First-principles data

Within DFT-PBE, SnPSe3 [P21/c] is found to have a mean atomic volume of 27.2 Å3/atom. In experiments on it, the volume is 25.25 Å³/atom (diffraction).
Within DFT-PBE, SrSnPb2 [P4/mmm] (remark: doubtful) is found to have an average DOS within approximately ±0.2 eV of the Fermi level of 0.433 states/eV per atom and a Fermi-surface average of vF of 4.701 10⁵ m/s.
In2AlN3 [R3] was studied in DFT-PBEsol, where its conduction-band effective mass equals 0.10 m_e.
AlBN₂ [P3m1] (under 4 GPa pressure) was studied in DFT-PBE, where its conduction-band effective mass equals 0.50 m_e.
Within DFT-PBEsol, IrMn [P4/mmm] (remark: doubtful: the run may have ended in a false, metastable or unconverged electronic or spin state) is found to have a unit-cell parameter a of 2.663 Å, a lattice parameter c of 3.573 Å, a crystallographic density Dx of 16.20 g/cm³ and a mean nearest-neighbour distance of 2.596 Å. In experiments on it, a = 2.726, c = 3.643 Å (diffraction).
GdScF6 [P-3m1] was studied in DFT-PBE, where its maximum local spin moment equals 6.785 μB.
Within DFT-PBEsol, MoO₈TaV [Cm] is found to have a unit-cell parameter a of 19.94 Å, a b-axis length of 3.740 Å, a lattice parameter c of 3.907 Å, a crystallographic density Dx of 5.196 g/cm³, a mean nearest-neighbour distance of 1.791 Å and a lattice parameter β (conventional cell) of 90.61 °.
zinc-blende Sn₀.₅Ge₀.₅ was studied in LAK, where its mean atomic volume equals 30.6 Å3/atom.
K2Te [Fm-3m] was studied in DFT-PBE, where its mean atomic volume equals 46.5 Å3/atom. In the lab, K2Te (Fm-3m) shows a volume of 45.15 Å³/atom (diffraction).
indium(II) telluride [P6₃/mmc] (under 1.5 GPa pressure) was studied in PBE+D3(BJ), where its enthalpy relative to the R3m phase equals 5.04 meV/atom.
HfNb₂O₉Sr₃ [P3̄m1] was studied in SevenNet-l3i5 (machine-learned potential), where its lowest optical phonon frequency at Γ (imaginary shown as negative) equals -57.92 1/cm.
Within DFT-PBE, Cu3TaP2Cl2 [Fmm2] (at 3 GPa) is found to have a mean atomic volume of 19.8 Å3/atom.
N₂SiZr [P4/mmm] was studied in rev-vdW-DF2, where its enthalpy of formation equals -0.74 eV atom⁻¹.
Within DFT-PBEsol, lithium aluminum ditelluride [R3m] is found to have a mean atomic volume of 29.1 Å3/atom.
Within LDA (VWN), LiLaAg2 [P4/mmm] (-1.6% uniaxial strain along [110]) is found to have an average DOS within approximately ±0.2 eV of the Fermi level of 0.651 states/eV per atom and a Fermi-surface average of vF of 5.171 10⁵ m/s.
Within DFT-PBEsol, CuKMnS₂ [I4̄m2] is found to have a mean atomic volume of 19.8 Å3/atom.
Within MACE-MPA-0 (machine-learned potential), As₄OSe [Pc] (remark: doubtful: it includes the strain energy of another functional's geometry) is found to have an enthalpy of formation of -0.14 eV atom⁻¹.
MnO₆Sr₂Ti [P4/mmm] (biaxial ε∥ = +0.8%, (001) plane) was studied in SevenNet-l3i5 (machine-learned potential) (remark: not the ground state), where its elastic strain energy equals 1.201 meV/atom and its mean in-plane stress σ∥ (positive = tensile) equals 2.002 GPa.
AuBr₆Cs₂In [Fm3̄m] was studied in DFT (LDA), where its mean atomic volume equals 31.1 Å3/atom.
Within optB88-vdW, Li₃NbS₄ [P4̄3m] (remark: doubtful) is found to have a conduction-band effective mass of 1.88 m_e.
Within r2SCAN+D3(BJ), ordered In₀.₇₅Ga₀.₂₅Te [P3m1] is found to have a conduction-band effective mass of 0.11 m_e.
Within DFT-PBE, Au₄O₇V₂ [P3̄m1] is found to have a crystallographic density Dx of 8.892 g/cm³, a mean nearest-neighbour distance of 1.980 Å, a unit-cell parameter a of 5.507 Å, a lattice parameter c of 7.122 Å and a first-shell ⟨d⟩ at the Au site of 2.709 Å.
molybdenum monocarbide [P6₃/mmc] (at the lattice parameters of MoN) was studied in DFT (LDA), where its average DOS within approximately ±0.2 eV of the Fermi level equals 0.364 states/eV per atom.
clinopyroxene calcium magnesium disilicate was studied in PBE0@PBE, where its calculated VBM–CBM gap equals 7.54 eV.